## NaFeS3 (space group #148)
PBEsol results
K0: 40 GPa

## Mg4AuGa (space group #97)
HSE06 results
formation energy per atom: -0.3 eV atom⁻¹

## Ru2Ge (space group #71)
HSE06 results
formation energy per atom: 0.0 eV atom⁻¹

## AgCuSb (space group #216), biaxial ε∥ = -4.5%, (001) plane
HSE06 results
remark: doubtful
E_strain: 17.00 meV per atom

## Lu3RhNi2 (space group P4/mmm), on the lattice of Sc3RhNi2
AM05 results
density of states within about 0.2 eV of the Fermi energy: 0.540 states/eV per atom

## TiRuNiAl (space group #216), same cell size and shape as HfRuNiAl
PBEsol results
density of states within about 0.2 eV of the Fermi energy: 0.799 states/eV per atom
avg. Fermi velocity vF: 3.118 10⁵ m/s
highest spin magnetic moment among all atomic sites: 0.000 μ_B

## B3 magnesium telluride
PBEsol results
volume per atom: 33 Å³ per atom
measured: MgTe (P63mc): volume = 32.42 Å³/atom (diffraction)

## Si4C3Ge (space group P-43m), at 3 GPa
HSEsol results
calculated band gap Eg: 0.0 eV

## NiCu2 (space group #139), ε_[110] = -2.4%, uniaxial
optPBE-vdW results
remark: without LO-TO splitting
highest phonon wavenumber at q = 0 (without LO–TO splitting): 238 1/cm

## Fe2NiSn (space group F-43m)
PBEsol results
lowest q = 0 optical phonon frequency ν_opt (minus sign if imaginary): 181.9 1/cm

## In2SnSe5 (space group #1)
r2SCAN results
formation energy per atom: -0.5 eV atom⁻¹

## ScAu2Sn (space group I4/mmm)
rev-vdW-DF2 results
formation energy per atom: -0.5 eV atom⁻¹

## BaFe2PAs (space group #107), ε_[100] = -1.5%, uniaxial
WC results
density of states within about 0.2 eV of the Fermi energy: 0.610 states/eV per atom

## NaCaLaBr6 (space group #143), biaxial ε∥ = -1.5%, (11-20) plane
r2SCAN results
static dielectric constant ε0: 11

## cadmium telluride, biaxial ε∥ = -1%, (110) plane
PBEsol results
E_strain: 1.404 meV per atom
mean in-plane stress (negative in compression): -0.658 GPa

## Cs3AuI2 (space group #139)
r2SCAN results
D_calc: 4.205 g cm⁻³
avg. NN distance rNN: 3.763 angstrom
cell length a: 5.418 angstrom
c lattice constant: 22.86 angstrom
average Cs-site bond length (6 nearest neighbors): 3.825 angstrom

## HgZn3Se2Te2 (space group #160)
r2SCAN results
cell length a: 4.237 angstrom
c lattice constant: 42.02 angstrom
D_calc: 6.176 g cm⁻³
avg. NN distance rNN: 2.553 angstrom
min. Se–1NN distance: 2.450 angstrom
largest Se–ligand distance in the first coordination shell: 2.635 angstrom

## Ca3SrTaNbO9 (space group P3m1)
r2SCAN+D3(BJ) results
volume per atom: 15 Å³ per atom

## scrutinyite (lead dioxide), ε_[100] = +0.5%, uniaxial
PBEsol results
E_strain: 0.092 meV per atom
uniaxial stress σ (positive in tension): 0.435 GPa

## TiRhCuGa (space group #216), biaxial ε∥ = -2.4%, (111) plane
HSE06 results
volume per atom: 13 Å³ per atom

## Mg2HgZn3Te6 (space group #156)
r2SCAN results
cell length a: 4.455 angstrom
c lattice constant: 21.93 angstrom
D_calc: 5.335 g cm⁻³
avg. NN distance rNN: 2.697 angstrom

## CdGa4P4Se (space group #160), ε_[0001] = +1%, uniaxial
r2SCAN results
lowest q = 0 optical phonon frequency ν_opt (minus sign if imaginary): 38.15 1/cm
relative permittivity εr (electronic contribution, averaged over directions): 9.081
n_avg (long-wavelength limit, mean over directions): 3.013

## Hf2SiGe (space group #38)
r2SCAN results
volume per atom: 17 Å³ per atom

## LaGaSe2 (space group Pmn21)
HSE06 results
calculated band gap Eg: 2.2 eV

## Al4NP2As (space group #38)
PBE0 results
calculated min. direct gap: 0.649 eV

## wolframite-type nickel molybdate (space group #13), ε_[100] = +2.4%, uniaxial
PET-OMat-S (machine-learned potential) results
remark: not the ground state
E_strain: 2.851 meV per atom
uniaxial stress σ (positive in tension): 3.524 GPa

## K2SnHfSe4 (space group P2/m), +1.12% shear strain between [100] and [010]
SOGGA results
lowest q = 0 optical phonon frequency ν_opt (minus sign if imaginary): 55.06 1/cm

## CoNi2Cu (space group #123)
HSE06 results
remark: doubtful: the run may have ended in a false, metastable or unconverged electronic or spin state; without LO-TO splitting
highest phonon wavenumber at q = 0 (without LO–TO splitting): 349 1/cm

## cobalt sulfarsenide (space group #31), applied [010]–[001] shear of +2.4%
PBEsol+DMFT results
largest long-lived d-shell local moment in the paramagnetic state: 0.047 μ_B
max. instantaneous d moment: 1.323 μ_B

## CoCN2 (space group P63/mmc)
PET-OMAD-S (machine-learned potential) results
remark: without LO-TO splitting
highest phonon wavenumber at q = 0 (without LO–TO splitting): 1904 1/cm

## BaSiF6 (space group R-3m)
B3LYP results
calculated min. direct gap: 10.38 eV

## NbAgCo2Ni2 (space group #44)
r2SCAN results
density of states within about 0.4 eV of the Fermi energy: 0.842 states/eV per atom
spin polarisation in the vicinity of the Fermi level: -38.10 %
highest spin magnetic moment among all atomic sites: 1.566 μ_B